Calculated properties

EAM (force field) gives a Ta5Mo(110) slab (P4/mmm, #123) (4.6 Å film) a surface energy of 2.00 J/m².

HSE06 gives ordered Ba0.5Sr0.5Si2 (P2/m, #10) a density of states within about 0.4 eV of the Fermi level of 0.162 states/eV per atom.

PBEsol predicts that the (001) surface of SiGe (P4122) (9.7 Å film, hydrogen-capped) has an electron affinity of 3.71 eV.

SOGGA gives a Mn-on-Zn substitution in lithium niobate-type ZnGeO3 (1 in 8) (remark: doubtful: it includes the strain energy of another functional's geometry) a substitution energy of 0.47 eV.

r2SCAN predicts that a Sn-on-Fe substitution in FeAl (Pm-3m, #221) (1 in 16) (remark: doubtful) has a lattice constant a of 2.945 Å, a mean distance from the doped site to its 8 nearest neighbours of 2.732 Å and a change in volume per atom of 10.31 %.

HSE06 gives a Ge-on-In substitution in Mg3In (P63/mmc, #194) (1 in 12) a density of states within about 0.4 eV of the Fermi level of 0.382 states/eV per atom.

HSE06 gives a RhSbO4(110) slab (I41md, #109) (11.6 Å film) a theoretical smallest direct gap of 2.282 eV.

PBEsol gives a NiCuAl4(10-10) slab (P-3m1, #164) (4.9 Å film) a density of states within about 0.2 eV of the Fermi level of 0.519 states/eV per atom.

HSE06 gives SrB2C2 (I4/mcm, #140) a mean electron effective mass of 0.77 electron masses.

PET-OMAD-S (machine-learned potential) predicts that SnCd2HgS4 (I-4, #82) has a volume of 26.8 Å³ per atom.

WC predicts that Si substituting for P (next to 3 Al and 1 Ga) in InGaAl2P4 (R3m) (1 in 16) (remark: doubtful: the moment doesn't fit the electron count, so bands are partly filled on this k-mesh) has a net spin moment of the cell of 0.548 μB and a largest spin moment on one atom of 0.068 μB.

r2SCAN gives Hf substituting for Zr in Zr2AgSe4 (I41/amd) (1 in 8) a substitution energy of 0.21 eV.

r2SCAN+SOC predicts that the (11-20) surface of LiZrSe2 (P-3m1) (11.0 Å film) (remark: doubtful: it includes the strain energy of another functional's geometry) has a surface energy of 0.72 J/m².

SevenNet-l3i5 (machine-learned potential) gives a Zn-on-Li substitution (next to 1 As, 3 Li and 2 Sb) in ordered CsLi2As0.5Sb0.5 (Pmm2, #25) (1 in 16) a substitution energy of 0.48 eV.

HSE06 gives Ag5SnSe6 (C2/m) (remark: doubtful: it includes the strain energy of another functional's geometry) a formation energy of -0.13 eV per atom.

PET-OMAD-S (machine-learned potential) predicts that Rb4Mg2IClBr6 (C2/m) has a shear modulus (Hill average) of 7.74 GPa, a Young's modulus (Hill average) of 20.17 GPa, a highest zone-centre vibration of the computed cell of 256.0 cm⁻¹, an energy of mixing from Rb2MgClBr3 and Rb2MgIBr3 in the Immm structure of -0.739 meV/atom, a Poisson's ratio (Hill average) of 0.303 and a longitudinal speed of sound in a polycrystal of 2.769 km/s.

PBEsol gives a MgCdZnSe3(010) slab (Imm2, #44) (6.2 Å film) a surface energy of 0.44 J/m².

HSE06 predicts that the (11-20) surface of Hf2Ni4ZnGa (P-3m1) (10.1 Å film) has a theoretical band gap of 0.00 eV.

r2SCAN gives the (11-20) surface of LaRhP (P63/mmc) (6.1 Å film) a surface energy of 1.40 J/m².

vdW-DF-cx predicts that a Mn2VS4(001) slab (C2/m, #12) (10.4 Å film) has a net magnetic moment of 1.29 μB per atom.

r2SCAN predicts that a Hf5MoRu4(110) slab (P4/mmm, #123) (6.8 Å film) has a work function of 4.45 eV.

HSE06 gives ordered MnFe2Mg0.5Zn0.5N (I4/mmm, #139) a largest spin moment on one atom of 3.635 μB.

r2SCAN+rVV10 gives the neutral Cu vacancy in Ba3RuCu2O9 (P-3m1, #164) (30-atom cell) (remark: doubtful) a density of states within about 0.4 eV of the Fermi level of 0.409 states/eV per atom and a largest spin moment on one atom of 1.094 μB.

r2SCAN predicts that MnHg7S8 (Fmm2, #42) (close pair) has a net spin moment of the cell of 9.926 μB, a largest spin moment on one atom of 4.339 μB and an interaction energy of the pair (negative for attraction) of 0.014 eV.

HSE06 gives a MgB2S4(101) slab (I4/m, #87) (12.3 Å film) an ionization potential of 6.77 eV.

r2SCAN+D3(BJ)+SOC gives neutral antisite In on the Ga sublattice (6-fold site) in ordered Sc0.375In0.375Ga0.25N (Cm, #8) (48-atom cell) a theoretical widest gap near the Fermi level of 1.706 eV and a theoretical gap between filled and empty levels of 1.706 eV.

r2SCAN+rVV10 gives CaTiN2 (Pmmn, #59) a volume of 13.2 Å³ per atom. Experimentally, it has a volume of 13.41 Å³/atom (293 K, diffraction).

vdW-DF-C09 gives a neutral Br interstitial in PbBrI (R-3m, #166) (24-atom cell, from the pure elements) (remark: doubtful: it includes the strain energy of another functional's geometry) a formation energy of 0.01 eV.

LDA predicts that the (010) surface of InGaAsSb (Cm) (4.3 Å film) has a theoretical smallest direct gap of 1.473 eV.

r2SCAN+rVV10 predicts that a Li-on-Pd substitution in Sr6PdNi (P-31c, #163) (1 in 4) has a substitution energy of 1.64 eV.

rev-vdW-DF2 predicts that a free-standing 2D crystal of TiAsS4 (P2/m, #10) (1 layer) has a work function of 6.30 eV.

r2SCAN predicts that a Fe-on-Al substitution in MgAl2O4 spinel (1 in 16) has a lattice constant a of 8.101 Å, a mean distance from the doped site to its 6 nearest neighbours of 2.014 Å and a change in volume per atom of 0.870 %.